Calculations on Sn2TiSe6 in P-31m with LDA yield a density of states within about 0.2 eV of the Fermi energy of 0.443 states/eV per atom.
With r²SCAN, we obtain for Ga$_{3}$In$_{2}$P$_{4}$Sb in Cm (ε = +2.4% along [010], all other strain components zero) a mean distance to the closest neighbouring atom of 2.439 Å, a shortest bond length from P to its first coordination sphere of 2.376 Å and a longest P–neighbour distance in the first coordination sphere of 2.577 Å.
Calculations on ZrGeO$_{4}$ in P4/nbm ((001) plane strained biaxially by +1%) with r²SCAN yield a strain energy of 2.854 meV per atom and a direction-averaged in-plane stress σ$_{ip}$ (positive for tension) of 4.367 GPa.
With PET-MAD-S 1.6+D3(BJ) (machine-learned potential), we obtain for CO$_{2}$-III in Cmce ((010) plane strained biaxially by +1.5%) an atomic volume of 14.4 Å³/atom. When unstrained CO2 (Pa-3) is measured, the volume is 14.82 Å³/atom (150 K, diffraction).
Calculations on V$_{3}$W$_{2}$Al intermetallic in P4/mmm with PET-OMat-S (machine-learned potential) yield a formation enthalpy of -0.12 eV/atom.
Calculations on L12 Pt$_{3}$Er with PET-OMat-S (machine-learned potential) yield a B$_{0}$ of 173 GPa.
With optB86b-vdW, we obtain for Hf$_{4}$Si$_{2}$CP in P-3m1 an atomic volume of 16.8 Å³/atom.
With PBEsol, we obtain for the zirconium titanium oxide ZrTiO$_{4}$ in I4$_{1}$md (at a pressure of 12 GPa) an atomic volume of 11.0 Å³/atom.
With HSE06+D3, we obtain for C$_{20}$H$_{16}$Br$_{2}$ in P-1 ((001) plane strained biaxially by -1.6%) a theoretical bandgap energy of 4.19 eV.
With rigid-ion Morse (force field), we obtain for the calcium titanium tin oxide Ca$_{2}$Ti$_{2}$SnO$_{8}$ in C2/m (ε_[001] = -3%, uniaxial) an atomic volume of 13.0 Å³/atom.
Calculations on the tungsten ruthenium cobalt silicide WRu$_{3}$CoSi$_{5}$ in P4mm ((001) plane strained biaxially by -1.2%) with r²SCAN yield an atomic volume of 12.1 Å³/atom.
With PET-OMat-S (machine-learned potential), we obtain for La$_{2}$PO$_{2}$ in I4/mmm an atomic volume of 20.9 Å³/atom.
Calculations on C22H8NiO6S12 in P21/c with rev-vdW-DF2 (remark: doubtful: the result may have an error that comes from the set-up or the analysis) yield an electron effective mass m* of 2.17 m0.
With r²SCAN, we obtain for the calcium gallium silicide Ca$_{3}$Ga$_{4}$Si$_{2}$ in C2/m (ε_[100] = +1%, uniaxial) a lattice parameter along the a axis of 11.52 Å, a cell parameter along the b axis of 4.146 Å, a lattice constant c of 8.403 Å, a mass density of 3.802 g/cm³, a mean distance to the closest neighbouring atom of 2.659 Å and a shortest bond length from Ga to its first coordination sphere of 2.392 Å.
With HISS, we obtain for Ni$_{4}$Zr$_{3}$Ge$_{2}$Si$_{2}$ in Immm a density of states within about 0.4 eV of the Fermi energy of 0.252 states/eV per atom.
With rVV10, we obtain for C$_{2}$H$_{4}$N$_{2}$S$_{2}$ in P2$_{1}$/c an atomic volume of 12.1 Å³/atom.